- tetragonal Pb4CdS3Se2 [I4/mmm]: DFT-r2SCAN cell volume per atom 27 Å³ per atom
- hexagonal CaPdP [P63/mmc], (10-10) plane strained biaxially by -1%: rMS-RPBEl cell volume per atom 20 Å³ per atom
- monoclinic PdNb2S6 [C2/m], at 0.5 GPa: r²SCAN+D3(BJ) cell volume per atom 19 Å³ per atom
- rhombohedral Sn3ZnS4 [R-3m]: PET-MAD-S 1.6 (machine-learned potential) cell volume per atom 22 Å³ per atom
- rock-salt TiC [Fm-3m]: BLYP cell volume per atom 11 Å³ per atom [observed: volume = 10.13 Å³/atom (diffraction)]
- tetragonal SrNbPS2 [P4/mmm]: DFT-PBEsol cell volume per atom 22 Å³ per atom
- hexagonal CsEuTe2 [P63/mmc], [0001] axis strained uniaxially by +1.2%: PET-OMat-S (machine-learned potential) cell volume per atom 43 Å³ per atom
- cubic MgZrF6 (magnesium hexafluorozirconate) [Fm-3m]: DFT-HSE06 cell volume per atom 16 Å³ per atom
- Na2ScInCl6 [R3], +2.25% uniaxial strain along [1-100]: DFT-PBEsol cell volume per atom 27 Å³ per atom
- tetragonal SrCaTe4 [P4/nbm]: DFT (LDA) cell volume per atom 31 Å³ per atom
- C49 hafnium digermanide: DFT-PBEsol cell volume per atom 17 Å³ per atom [observed: volume = 18.03 Å³/atom (diffraction)]
- hexagonal Ga2AlN2Sb [P63mc], at 0.5 GPa: rev-vdW-DF2 cell volume per atom 16 Å³ per atom
- tetragonal W2Fe6SiGe3 [I4mm]: DFT-r2SCAN cell volume per atom 12 Å³ per atom
- KFeO6Br [P312], at 5 GPa: DFT-HSE06 cell volume per atom 13 Å³ per atom
- Cu3Al [P63/mmc], -0.75% biaxial strain in the (10-10) plane: EAM (force field) cell volume per atom 12 Å³ per atom
- ZnCd4S4Se [P1], -1% uniaxial strain along [010]: DFT-HSE06 cell volume per atom 25 Å³ per atom